Task: estimate the HSE06 result for CrSn12 in Im-3.
Answer: formation enthalpy 0.16 eV per atom

Task: estimate the PBEsol result for Ca2HfBiO6 in R3.
Answer: unit cell dimension a 5.719 Å, unit-cell parameter c 14.66 Å, crystallographic density D_x 6.762 g/cm3 and average nearest-neighbour interatomic distance 2.136 Å

Q: What does HSE06 give for PbHfS3 in R-3 (under +0.75% shear between [11-20] and [0001])?
A: The computed bandgap energy is 1.83 eV.

Q: What does r2SCAN give for burnt lime ((110) biaxial strain, ε = -1.2%)?
A: The cell volume per atom is 13.5 A^3/atom.
Measurements on unstrained CaO (Fm-3m) find a volume of 13.91 Å³/atom (diffraction).

Task: estimate the HSE12s result for Hf2Zr2Se7Te in Cm.
Answer: computed smallest direct gap 0.380 eV

Task: estimate the MS2 result for V2W7 in P-3m1 (remark: doubtful: it includes the strain energy of another functional's geometry).
Answer: formation enthalpy -0.10 eV per atom

Task: estimate the PBEsol result for neptunium trihydride in P-3m1 ((0001) biaxial strain, ε = +1.2%).
Answer: strain perpendicular to the (0001) plane -0.398 %

Q: What does SevenNet-l3i5 (machine-learned potential) give for La5AgS8 in I-4?
A: The formation enthalpy is -1.96 eV per atom.